First-principles data

At the r2SCAN+rVV10 level, a Mg atom occupying a Mn lattice site (Mg_Mn) in rhombohedral LaMnAl3 [R-3m] (substituted fraction x = 1/7) (remark: doubtful: the average over energy may be far from the value at the Fermi level itself, and can even change the other way) shows a density of states within about 0.4 eV of the Fermi energy of 0.305 states/eV per atom. At the DFT (r2SCAN) level, the L12 TiIr3(3 1 1) surface (slab thickness = 5.8 Å) shows a γ_surf of 3.3 J/m2. According to hybrid DFT (HSE06), the (100) surface of Sc2ZrAl5 [I4/mmm] (6.1 Å film) has a calculated energy gap of 0.0 eV. According to HSE06+D3, an isolated sheet of monoclinic In2Te5 [C2/m] (1 ML) has a calculated lowest direct bandgap of 2.038 eV. At the DFT (r2SCAN) level, tetragonal SrCaCoMoO6 [I-4] (remark: doubtful: two programs disagree under PBEsol) shows a degree of spin polarisation around EF of -97.15 %. According to HSE12, an I atom occupying a S lattice site (I_S) in rhombohedral BaCu3S3 [R-3] (substituted fraction x = 1/12) (remark: doubtful: the average over energy may be far from the value at the Fermi level itself, and can even change the other way) has a density of states within about 0.4 eV of the Fermi energy of 0.331 states/eV per atom. According to vdW-DF3-opt2, monoclinic Pd6Se7Cl [P21/m] (middle pair) (remark: doubtful: it includes the strain energy of another functional's geometry) has a defect pairing energy (negative when pairing is favourable) of 0.070 eV. According to SevenNet-0 (machine-learned potential), monoclinic Ca5ZnO6 [C2/m] (remark: without LO-TO splitting) has a highest phonon wavenumber at q = 0 (without LO–TO splitting) of 470 1/cm. According to DFT (r2SCAN), the tetragonal Hf4AlP(1 0 1) surface [P4/mcc] (slab thickness = 8.2 Å) has a γ_surf of 2.1 J/m2. According to SOGGA, a Ba atom occupying a K lattice site (Ba_K) in rhombohedral KLa2TaO6 [R3] (substituted fraction x = 1/4) has a calculated largest energy gap near the Fermi level of 3.155 eV and a calculated occupied-unoccupied gap of 0.000 eV. At the WC level, the (010) surface of TaNb2Mo3 [Amm2] (4.8 Å film) shows a density of states within about 0.2 eV of the Fermi energy of 0.923 states/eV per atom. According to DFT (LDA), monoclinic CaYAl2Si2 [C2/m] has a density of states within about 0.4 eV of the Fermi energy of 0.406 states/eV per atom. According to rSCAN, the tetragonal HfGeO4(1 0 0) surface [P-421m] (slab thickness = 6.9 Å) (remark: doubtful: it includes the strain energy of another functional's geometry) has a γ_surf of 1.3 J/m2. In experiments on RbCo2Se2 (I4/mmm), the ordered moment is 0.59 μB (single crystal, for Co, SQUID-VSM magnetisation). According to hybrid DFT (HSE06), tetragonal RbCo2Se2 [I4/mmm] has a max. atomic spin moment ms of 2.218 Bohr magnetons. According to DFT (r2SCAN), triclinic SrGe2O5 [P-1] has an optical absorption threshold at 10 per micron of 4.746 eV, a reflectance at 589 nm of 10.07 %, an index of refraction at 589 nm of 1.929, an imaginary part of the refractive index at 589 nm of 0.000, an index of refraction at 193 nm of 2.133 and an imaginary part of the refractive index at 193 nm of 0.379. At the DFT (PBEsol) level, a neutral Ge self-interstitial (Ge_i) in hexagonal Sn6GeO8 [P63mc] (30-atom cell, μi = μi(pure element)) shows an energy of formation of 2.3 eV. At the PET-OMat-S (machine-learned potential) level, cubic W6PtAl [Pm-3] shows a formation energy of 0.0 eV/atom. At the BEEF-vdW level, an isolated sheet of monoclinic TiSnTaS6 [Cm] (1 ML) (remark: doubtful: it includes the strain energy of another functional's geometry) shows a formation energy of -0.9 eV/atom. At the DFT (r2SCAN) level, CaAgAuGeS2Se2 [C2] (remark: doubtful: the cell and its end members may not have kept one structure) shows a CaAu2GeS2Se2–CaAg2GeS2Se2 mixing energy (C2 endmembers as reference) of 6.220 meV/atom. At the WC level, the monoclinic AuSn4Sb(0 1 0) surface [C2/c] (slab thickness = 8.7 Å) (remark: doubtful: it includes the strain energy of another functional's geometry) shows a γ_surf of 0.6 J/m2. At the mTASK level, a Se atom occupying a Br lattice site (Se_Br) (next to 6 K) in trigonal CsK2Br3 [P-3m1] (substituted fraction x = 1/12) (remark: doubtful: differences from other cells or methods may come from unequal k-meshes, smearings or other settings) shows a max. atomic spin moment ms of 0.551 Bohr magnetons. At the DFT (r2SCAN) level, orthorhombic Hf2S2TeSe [Imm2] shows a density of states within about 0.4 eV of the Fermi energy of 0.067 states/eV per atom. At the DFT (PBEsol) level, tetragonal LaAuAgGe2 [I-4m2] shows a cell volume per atom of 20 Å³/atom. At the hybrid DFT (HSE06) level, a neutral Zr antisite on the Hf site (Zr_Hf) (site 2 of 2) in trigonal Hf4ZrTiN6 [P3] (supercell of 36 atoms) shows a density of states within about 0.4 eV of the Fermi energy of 0.217 states/eV per atom.